Simulation summary

BeInAl2SiN5 (P1), (10-1) facet
functional: r2SCAN
surface energy σ: 1.8 J/m^2

Li2FeP4O12 (C2)
functional: HSE06
mean atomic volume: 11 A^3/atom

VSiF7 (C2/c)
functional: r2SCAN+U+rVV10
remark: the magnetic order is undecided
largest atomic magnetic moment: 1.54 μ_B
magnetization: 0.21 T
magnetic energy difference ΔE = E_other − EFM (lowest-energy other order): 0.0 meV per magnetic atom

LiTaNb2N4 (Pnn2)
functional: r2SCAN
mean atomic volume: 10 A^3/atom

NbMn2 (P63/mmc)
functional: r2SCAN+rVV10
shear modulus: 103 GPa
E-modulus: 238 GPa

B6As (boron subarsenide) (Cmcm)
functional: r2SCAN+rVV10
mean atomic volume: 9 A^3/atom

AgZnGaSe3 (Cm), (100) facet
functional: r2SCAN+rVV10
remark: may be polar
surface energy σ: 0.6 J/m^2

NiPd2F6 (P21)
functional: r2SCAN+U
largest atomic magnetic moment: 1.73 μ_B
magnetization: 0.00 T
magnetic energy difference ΔE = E_other − EFM (lowest-energy other order): -63 meV per magnetic atom

BaYZrPdAu (Cmcm)
functional: r2SCAN
magnetic moment per atom: 0.0 μB/atom

CaCr2O4 (Pnma)
functional: r2SCAN+U
mean atomic volume: 10 A^3/atom
expt.: volume = 10.23 Å³/atom (diffraction)

NaMn3V4O12 (Im-3)
functional: r2SCAN+U
E_f: -2.3 eV/atom

In3WO6 (Cm)
functional: r2SCAN
magnetic moment per atom: 0.0 μB/atom

Ni2PtO4 (Imma)
functional: r2SCAN+U
bulk modulus: 172 GPa

Cr3Si4O12 (C2)
functional: r2SCAN+U+rVV10
bulk modulus: 145 GPa

NiAl3O6 (P1), j: 0.1, double counting: following, bands: r2scan, kelvin: 600
functional: r2SCAN+DMFT at 600 K with J = 0.1 eV, paramagnetic
largest long-lived local moment along one axis in paramagnetic DMFT: 0.79 μ_B
largest DMFT instantaneous local moment m_inst along the spin quantisation axis: 1.16 μ_B

LiMnAs (F-43m), (210) surface
functional: r2SCAN+rVV10
remark: perhaps lowered by a distortion
surface energy σ: 1.1 J/m^2

MnTiO3F (Cc)
functional: r2SCAN+U
magnetic moment per atom: 0.7 μB/atom

BaLa2MnO6 (F-43m)
functional: r2SCAN+U
density ρ: 6.43 g/cm^3
energy relative to the most stable decomposition products: 199 meV per atom

Rb7K2Pt2C4I5 (P21/m)
functional: r2SCAN+rVV10
mean atomic volume: 37 A^3/atom

GaNbMoO7 (Cc)
functional: r2SCAN+rVV10
density ρ: 5.44 g/cm^3
energy relative to the most stable decomposition products: 27 meV per atom
energy of cohesion: 5.96 eV/atom

SrGa2BiAs (Pm)
functional: r2SCAN+rVV10
mean atomic volume: 26 A^3/atom

La2PtGe2 (I41/amd)
functional: PBEsol
E_f: -1.0 eV/atom

SrZrN2 (P-6m2)
functional: r2SCAN
mean atomic volume: 14 A^3/atom

BaPt2Si2 (I4/mmm)
functional: r2SCAN
density ρ: 9.25 g/cm^3
energy relative to the most stable decomposition products: 169 meV per atom
energy of cohesion: 5.41 eV/atom
N(EF): 0.49 per eV per atom

Ag2Zn2SiO5 (P21/c)
functional: r2SCAN
E_f: -1.6 eV/atom

SrNi4Si (P21/m)
functional: r2SCAN
mean atomic volume: 16 A^3/atom

Na2Mn2GeTe5 (Pnma)
functional: r2SCAN
E_f: -0.6 eV/atom

MnFeSe2I (C2/m)
functional: r2SCAN+rVV10
density ρ: 5.06 g/cm^3
energy relative to the most stable decomposition products: 44 meV per atom
energy of cohesion: 3.63 eV/atom

Ag2MgGeTe4 (I-42m)
functional: r2SCAN+rVV10
shear modulus: 13 GPa
E-modulus: 36 GPa

Bi2MoO5 (P1)
functional: r2SCAN+rVV10
E_f: -1.7 eV/atom

Ni2FeF7 (C2/c)
functional: r2SCAN+U
magnetic moment per atom: 0.0 μB/atom

Ba2Ta4Se3S5 (Pmc21)
functional: r2SCAN+rVV10
density ρ: 7.29 g/cm^3
energy relative to the most stable decomposition products: 27 meV per atom
energy of cohesion: 5.90 eV/atom